formula; space group; case; lab value; theory; volume [Å³ per atom]
ZrHfSr2O6; Pmna, no. 53; -; -; SevenNet-l3i5 (machine-learned potential); 14.2
body-centered cubic Ni; -; -; Ni (Fm-3m): volume 10.94 Å³/atom (diffraction); PBEsol; 10.5
CoMgF4; Cmmm, no. 65; -; -; PBE+U; 11.9
Cd4S2TeSe; P4mm, no. 99; -; -; LDA; 23.1
ordered Hf0.2Ti0.8N; I4/m, no. 87; -; -; LAK; 10.2
CdCuZnTe3; Imm2; -0.5% uniaxial strain along [010]; -; PBEsol; 28.5
rock-salt ZnO; -; +1.5% (001) biaxial strain; unstrained ZnO (P63mc): volume 11.90 Å³/atom (293 K, diffraction); PET-OMAD-S (machine-learned potential); 9.8
Ti2PbBaO6; Imm2, no. 44; -1% (001) biaxial strain; -; PET-MAD-S 1.6 (machine-learned potential); 12.6